| formula | symmetry | system | method | result | experiment |
|---|---|---|---|---|---|
| LaCsO2 | P63/mmc | - | HSE06 | calculated minimum vertical band gap 4.294 eV | - |
| Li2RbPS4 | I-42m | - | HSE06 | calculated minimum vertical band gap 3.625 eV; hole eff. mass (directional harmonic avg.) 2.093 m₀ | - |
| Cd2SiSeS3 | P1 | - | HSE06 | calculated minimum vertical band gap 3.016 eV | - |
| CdBe3Te4 | P-43m | - | LDA | calculated minimum vertical band gap 1.912 eV | - |
| MgBaO2 | P3121 | - | HISS | calculated minimum vertical band gap 5.569 eV | - |
| MgCaS2 | P4/mmm | - | HSE06 | calculated minimum vertical band gap 3.284 eV; hole eff. mass (directional harmonic avg.) 0.462 m₀ | - |
| HgCs2Se2 | I4/mmm | - | sX-LDA | calculated minimum vertical band gap 2.168 eV | HgCs2Se2 (Pbam): optical gap 3.0 eV (at an unstated temperature, by diffuse reflectance, on a powder) |
| Ca2BaP2 | P-3m1 | - | revM11 | calculated minimum vertical band gap 7.023 eV | - |
| Ca3AsIBr2 | P4/mmm | - | r2SCAN | calculated minimum vertical band gap 1.775 eV | - |
| Be3N2 | P63/mmc | +1.2% biaxial strain in the (0001) plane | PBEsol | calculated minimum vertical band gap 4.580 eV | Be3N2 (Ia-3): band gap 3.8 eV (film, ellipsometry) |
| Be2Ge2BiSb3 | C2 | keeping the Be2Si2BiSb3 lattice | HSE06 | calculated minimum vertical band gap 0.798 eV | - |
| 2H-WSe2 | - | +0.5% strain applied along the [11-20] axis | LDA | calculated minimum vertical band gap 1.456 eV | unstrained WSe2 (2H, P63/mmc): smallest direct gap 1.73 eV |
| Ga4P3As | P3m1 | - | M06 | calculated minimum vertical band gap 2.329 eV | - |
| La2S3 | R-3c | - | HSE06 | calculated minimum vertical band gap 3.691 eV | La2S3 (γ, Th3P4-defect structure, I-43d): optical gap 2.8 eV |
| GaScNa2S4 | I-4 | - | r2SCAN+D3(BJ) | calculated minimum vertical band gap 3.193 eV | - |
| Sr2LiNa3O4 | Cm | biaxially strained by +2% in the (100) plane, cell otherwise fixed | TASK | calculated minimum vertical band gap 5.175 eV | - |
| 2H-WTe2 | P63/mmc | +1.6% biaxial strain in the (0001) plane | HSE06 | calculated minimum vertical band gap 1.157 eV | - |
| wurtzite-derived Mg2PN3 | - | +1% strain along the [001] axis, no transverse cell relaxation | SOGGA11-X | calculated minimum vertical band gap 8.021 eV | - |
| Li2SnO3 | Cmmm | -1.2% uniaxial strain along [100] | LDA | calculated minimum vertical band gap 2.743 eV | - |
| ZnSiAs2 | I-42d | on the lattice of ZnSiP2 | M06-SX | calculated minimum vertical band gap 1.501 eV | unstrained ZnSiAs2 (I-42d): smallest direct gap 2.12 eV (300 K, reflectance spectra) |
| Ac2SeSBr2 | P-4m2 | - | HSE06 | calculated minimum vertical band gap 4.149 eV | - |
| LaBa2SbO6 | Fm-3m | keeping the Ba2HoSbO6 lattice | OFR2 | calculated minimum vertical band gap 4.621 eV | - |
| KB2SbO6 | R-3 | - | HSE06 | calculated minimum vertical band gap 6.009 eV | - |
| HfTi2SiC4 | P3m1 | +1.6% biaxial strain in the (0001) plane | HSE06 | calculated minimum vertical band gap 1.648 eV | - |